La₂NiSe₂S₂ in I4/mmm, No. 139 by DFT (r2SCAN) -> largest site-resolved magnetic moment 1.13 μB, magnetization 0.00 T, E(lowest non-FM order) − E(FM) -172 meV per magnetic atom
Mn₂Ge in P3̄m1, No. 164 by DFT (r2SCAN) -> largest site-resolved magnetic moment 3.68 μB, magnetization 0.00 T, unsigned degree of spin polarisation at EF 0.00 %, E(lowest non-FM order) − E(FM) -146 meV per magnetic atom
LaGdCuTiO₆ in P2₁, No. 4 by hybrid DFT (HSE06) -> largest site-resolved magnetic moment 6.85 μB, magnetization 0.00 T, E(lowest non-FM order) − E(FM) -45 meV per magnetic atom
VNiBe₂ in Fm3̄m, No. 225 by DFT-PBEsol -> largest site-resolved magnetic moment 0.89 μB, magnetization 0.39 T, unsigned degree of spin polarisation at EF 78 %, E(lowest non-FM order) − E(FM) 52 meV per magnetic atom
MnPdO4 in P2/c by r²SCAN+U -> largest site-resolved magnetic moment 2.52 μB, magnetization 0.00 T, E(lowest non-FM order) − E(FM) -15 meV per magnetic atom
RhVO4 in Imma by r²SCAN+U -> largest site-resolved magnetic moment 0.78 μB, magnetization 0.00 T, unsigned degree of spin polarisation at EF 0.00 %
TiTa₇ in R3̄m, No. 166 by DFT (r2SCAN) (remark: the magnetic order is undecided) -> largest site-resolved magnetic moment 0.44 μB, magnetization 0.06 T, unsigned degree of spin polarisation at EF 1 %, E(lowest non-FM order) − E(FM) 0.0 meV per magnetic atom
ScO in P-6m2 by DFT (r2SCAN) -> largest site-resolved magnetic moment 0.39 μB, magnetization 0.00 T, E(lowest non-FM order) − E(FM) -31.2 meV per magnetic atom
LaMoO₃ in R3̄, No. 148 by r²SCAN+U -> largest site-resolved magnetic moment 1.77 μB, magnetization 0.00 T, E(lowest non-FM order) − E(FM) -6 meV per magnetic atom
KCrF3 in Pnma by hybrid DFT (HSE06) -> largest site-resolved magnetic moment 3.11 μB, magnetization 0.00 T, E(lowest non-FM order) − E(FM) -6 meV per magnetic atom; vs experiment: KCrF3 (monoclinic perovskite (I112/m), C2/m): ordered moment 3.34 μB (for Cr, 10 K, neutron powder diffraction)
TiTa₈Sn in R3m, No. 160 by DFT (r2SCAN) -> largest site-resolved magnetic moment 0.54 μB, magnetization 0.03 T, unsigned degree of spin polarisation at EF 6 %, E(lowest non-FM order) − E(FM) 5.2 meV per magnetic atom
MnSc₂GeO₆ in R3, No. 146 by r²SCAN+U -> largest site-resolved magnetic moment 4.20 μB, magnetization 0.00 T, E(lowest non-FM order) − E(FM) -4 meV per magnetic atom
SrBiFeTiO₆ in R3, No. 146 by r²SCAN+U -> largest site-resolved magnetic moment 3.94 μB, magnetization 0.00 T, E(lowest non-FM order) − E(FM) -13 meV per magnetic atom
chromium(III) vanadate in Pnc2, No. 30 by r²SCAN+U -> largest site-resolved magnetic moment 2.37 μB, magnetization 0.60 T, E(lowest non-FM order) − E(FM) 11 meV per magnetic atom; vs experiment: CrVO4 (Cmcm): ordered moment 2.1 μB (for Cr, 4.2 K)
CuMo₂O₇ in P2/c, No. 13 by r²SCAN+U -> largest site-resolved magnetic moment 0.76 μB, magnetization 0.00 T, E(lowest non-FM order) − E(FM) -7 meV per magnetic atom
Cu₅CoGa₂S₈ in I4̄m2, No. 119 by DFT (r2SCAN) -> largest site-resolved magnetic moment 2.26 μB, magnetization 0.00 T, unsigned degree of spin polarisation at EF 0.00 %, E(lowest non-FM order) − E(FM) -19 meV per magnetic atom
Cu₄VO₅ in P1, No. 1 by DFT (r2SCAN) -> largest site-resolved magnetic moment 0.31 μB, magnetization 0.00 T, unsigned degree of spin polarisation at EF 0.00 %, E(lowest non-FM order) − E(FM) -14 meV per magnetic atom
Mg7MnO6(AsO4)2 in P3 by r²SCAN+U+rVV10 -> largest site-resolved magnetic moment 2.61 μB, magnetization 0.00 T, E(lowest non-FM order) − E(FM) -2 meV per magnetic atom
Ta9MnFe10Sb10 in Pmm2 by DFT (r2SCAN) (remark: the magnetic order is undecided) -> largest site-resolved magnetic moment 3.11 μB, magnetization 0.05 T, unsigned degree of spin polarisation at EF 94 %, E(lowest non-FM order) − E(FM) -73 meV per magnetic atom
Ba₃NbO₆ in P1, No. 1 by DFT (r2SCAN) (remark: the magnetic order is undecided) -> largest site-resolved magnetic moment 0.53 μB, magnetization 0.07 T, E(lowest non-FM order) − E(FM) 0.0 meV per magnetic atom
Mg₃MnO₄ in Cmmm, No. 65 by r²SCAN+U -> largest site-resolved magnetic moment 4.22 μB, magnetization 0.00 T, E(lowest non-FM order) − E(FM) -27 meV per magnetic atom
MgNb3O8 in P1 by DFT (r2SCAN) (remark: the magnetic order is undecided) -> largest site-resolved magnetic moment 0.32 μB, magnetization 0.09 T, E(lowest non-FM order) − E(FM) 12 meV per magnetic atom
A15 trivanadium silicide by DFT (r2SCAN) (remark: the magnetic order is undecided) -> largest site-resolved magnetic moment 0.18 μB, magnetization 0.17 T, unsigned degree of spin polarisation at EF 32 %, E(lowest non-FM order) − E(FM) 4 meV per magnetic atom
Li4CoH5 in I4/m by DFT (r2SCAN) -> largest site-resolved magnetic moment 1.44 μB, magnetization 0.00 T, E(lowest non-FM order) − E(FM) -154.5 meV per magnetic atom
AuVS₂ in P6₃/mmc, No. 194 by DFT (r2SCAN) -> largest site-resolved magnetic moment 0.79 μB, magnetization 0.00 T, E(lowest non-FM order) − E(FM) -18 meV per magnetic atom
CrFeB₄ in Pmmn, No. 59 by DFT (r2SCAN) -> largest site-resolved magnetic moment 0.60 μB, magnetization 0.00 T, unsigned degree of spin polarisation at EF 0.00 %, E(lowest non-FM order) − E(FM) -7 meV per magnetic atom
antiperovskite tetramanganese nitride by DFT (r2SCAN) -> largest site-resolved magnetic moment 4.25 μB, magnetization 1.08 T, unsigned degree of spin polarisation at EF 19 %, E(lowest non-FM order) − E(FM) -172 meV per magnetic atom; vs experiment: ordered moment 0.9 μB (for Mn, face-centre site), saturation magnetisation 0.23 T (cubic, 298 K)
ThCuSi in P63/mmc by DFT (r2SCAN) -> largest site-resolved magnetic moment 0.15 μB, magnetization 0.09 T, unsigned degree of spin polarisation at EF 51 %, E(lowest non-FM order) − E(FM) 10 meV per magnetic atom
pyrolusite (manganese(IV) oxide) by DFT (r2SCAN) -> largest site-resolved magnetic moment 2.39 μB, magnetization 0.00 T, E(lowest non-FM order) − E(FM) -59 meV per magnetic atom; vs experiment: ordered moment 2.34 μB (rutile, for Mn, neutron scattering)
Ni₄BeSi in P4mm, No. 99 by DFT (r2SCAN) (remark: the magnetic order is undecided) -> largest site-resolved magnetic moment 0.30 μB, magnetization 0.06 T, unsigned degree of spin polarisation at EF 53 %, E(lowest non-FM order) − E(FM) 1 meV per magnetic atom
Ba4MnNb3O12 in Im-3m by DFT (r2SCAN) -> largest site-resolved magnetic moment 4.13 μB, magnetization 0.17 T, unsigned degree of spin polarisation at EF 100 %, E(lowest non-FM order) − E(FM) 18 meV per magnetic atom
CdV₄O₉ in P4/n, No. 85 by r²SCAN+U -> largest site-resolved magnetic moment 0.71 μB, magnetization 0.00 T, E(lowest non-FM order) − E(FM) -2 meV per magnetic atom